Q: What does PET-OMat-S (machine-learned potential) give for intermetallic CaGa3 (Pm-3m)?
A: The volume is 20.7 Å³ per atom.

Q: What does DFT-PBEsol give for CdIn2PbO6 (R3)?
A: The volume is 13.3 Å³ per atom.

Task: estimate the DFT-r2SCAN result for SrCa2As2 (P-3m1) (-2.4% biaxial strain in the (0001) plane).
Answer: volume 29.9 Å³ per atom

Q: What does DFT (LDA) give for tungstenite (tungsten(IV) sulfide) (P6_3/mmc) (at 6 GPa)?
A: The volume is 15.8 Å³ per atom.
Measurements on WS2 (P63/mmc) at ambient pressure find a volume of 17.68 Å³/atom (diffraction).

Q: What does DFT-HSE06 give for NbAgCo4 (F-43m) (remark: doubtful)?
A: The volume is 13.8 Å³ per atom.

Task: estimate the MACE-MPA-0 (machine-learned potential) result for Au2PdZn (P4/mmm).
Answer: volume 16.3 Å³ per atom

Q: What does DFT-r2SCAN give for chalcopyrite ZnGeSb2 (I-42d) (+3% biaxial strain in the (001) plane)?
A: The volume is 29.3 Å³ per atom.

Task: estimate the DFT-PBEsol result for SrCu2O2 (I41/amd) (-0.8% uniaxial strain along [110]).
Answer: volume 14.2 Å³ per atom